Simulation summary

Crystal; Space group; System; Functional; Remark; Result; experiment
Cd4Hg2STe5; P3m1; -; Stillinger-Weber (force field); -; mean atomic volume 32 A^3/atom; -
ordered Zn2Sn0.5Si0.5O4; F-43m; -; DFT-r2SCAN; -; heat of formation -1.9 eV/atom; -
MgY2ScC; P4/mmm; -; DFT-HSE06; -; "elastic stiffness coefficient c33 159.8 GPa; elastic stiffness coefficient c44 63.75 GPa; Poisson's ratio (Voigt–Reuss–Hill average) 0.209; speed of sound (longitudinal, polycrystalline) 6.311 km s⁻¹; transverse elastic wave velocity in the polycrystal 3.829 km s⁻¹; elastic Debye temperature θD 442.9 K"; -
Zr3NiO; Cmcm; +2% biaxial strain in the (001) plane; DFT-PBEsol; -; frequency of the lowest Γ-point optical mode (negative values denote imaginary frequencies) 85.34 cm-1; -
Hf2N2S; Immm; uniaxial strain ε = -3.6% along [010]; DFT-HSE06; -; calculated energy band gap 3.2 eV; -
TaIrRhZn; I-4m2; uniaxial strain ε = +0.75% along [001]; DFT (LDA); -; "density of electronic states g(E) within roughly 0.2 eV on either side of the Fermi level 0.308 states/eV per atom; average Fermi velocity 7.065 10⁵ m/s; strain energy per atom 0.513 meV atom⁻¹; σ (uniaxial, tension positive) 1.296 GPa"; -
NaRbK2OI2; I4mm; -; DFT-r2SCAN; -; average electron effective mass 0.36 m₀; -
arsenic oxychloride; P4/nmm; using the SbOCl cell parameters; HSE06+D3; -; calculated minimum direct band gap 2.607 eV; -
cubic SrTiO3; Pm-3m; +2.25% shear strain between [110] and [001]; DFT-HSE06; -; calculated energy band gap 3.3 eV; unstrained SrTiO3 (perovskite, Pm-3m): band gap = 3.1 eV (indirect)
Re2S3Te; Pm; -; HSE06+D3(BJ); doubtful; calculated energy band gap 0.4 eV; -
potassium hexafluoroosmate(V); R-3; -; DFT-r2SCAN; -; maximum local spin moment 1.674 μB; -
MgTiCuZn; F-43m; biaxially strained by +2% in the (110) plane; SevenNet-l3i5 (machine-learned potential); without LO-TO splitting; maximum zone-center phonon frequency (no LO-TO splitting) 268 cm-1; -
PbSi3CGe3; Pmm2; -; r2SCAN+SOC; -; calculated energy band gap 0.0 eV; -
Fe3CoPd2; P4/mmm; -; MACE-MPA-0 (machine-learned potential); -; frequency of the lowest Γ-point optical mode (negative values denote imaginary frequencies) 83.40 cm-1; -
MnIrCoGe; F-43m; -; DFT-r2SCAN; without LO-TO splitting; maximum zone-center phonon frequency (no LO-TO splitting) 257 cm-1; -
V4FeW3; Im-3m; +3.6% shear deformation between [110] and [001]; DFT-r2SCAN; -; "density of electronic states g(E) within roughly 0.2 eV on either side of the Fermi level 0.471 states/eV per atom; strain energy per atom 4.334 meV atom⁻¹; σ_shear 3.012 GPa"; -
Zn3SnO; Pm-3m; -; r2SCAN+rVV10; -; density of electronic states g(E) within roughly 0.2 eV on either side of the Fermi level 0.318 states/eV per atom; -
Nb2PtAu; P4/mmm; -; DFT-HSE06; -; heat of formation -0.4 eV/atom; -
Al4NSb3; I-42m; -; DFT-r2SCAN; -; mean atomic volume 23 A^3/atom; -
BeAg2TiSe4; I-4; -; PET-OMat-S (machine-learned potential); -; B0 55 GPa; -
silicon dioxide; I-42d; uniaxial strain ε = +3% along [110]; PET-MAD-S 1.6+D3(BJ) (machine-learned potential); -; mean atomic volume 15 A^3/atom; unstrained SiO2 (P3121): volume = 12.56 Å³/atom (diffraction)
MgCoGa; I4mm; -; DFT-PBEsol; -; heat of formation -0.1 eV/atom; -
ordered W0.5Mo0.5Ru; P4/mmm; -; PET-OMat-S (machine-learned potential); -; heat of formation 0.1 eV/atom; -
ZnGa2Se4; P-42m; on the lattice of ZnIn2Se4; DFT-r2SCAN; -; calculated energy band gap 1.1 eV; unstrained ZnGa2Se4 (phase not stated): band gap = 2.2 eV (298 K, approximate value)
WRu4Al3; I4/mmm; -2.25% uniaxial strain along [100]; rev-vdW-DF2; -; density of electronic states g(E) within roughly 0.2 eV on either side of the Fermi level 0.322 states/eV per atom; -
calcium tungsten oxide; I4_1/a; biaxially strained by +1.5% in the (001) plane; DFT-HSE06; -; calculated minimum direct band gap 5.721 eV; -
Au3VSSe3; R3m; -; DFT-PBEsol; -; B0 38 GPa; -
hexagonal erbium disilicide; -; -; PBEsol+U; "not the ground state; doubtful: the run may have ended in a false, metastable or unconverged electronic or spin state"; magnetic moment per atom 0.7 μB/atom; -
Li3Cl2At; Imm2; biaxially strained by +2.4% in the (001) plane; DFT-PBEsol; without LO-TO splitting; maximum zone-center phonon frequency (no LO-TO splitting) 369 cm-1; -
Ti3Al; Pmmn; -; DFT (LDA); -; "density of electronic states g(E) within roughly 0.2 eV on either side of the Fermi level 0.944 states/eV per atom; ΔE (vs. P63/mmc phase) 20.11 meV atom⁻¹"; -
ordered TiS1.25Se0.75; Pm; -; r2SCAN+rVV10; -; density of electronic states g(E) within roughly 0.4 eV on either side of the Fermi level 0.232 states/eV per atom; -
MnAu2Ga; Fm-3m; +2.4% uniaxial strain along [110], other dimensions held; DFT-HSE06; without LO-TO splitting; maximum zone-center phonon frequency (no LO-TO splitting) 165 cm-1; -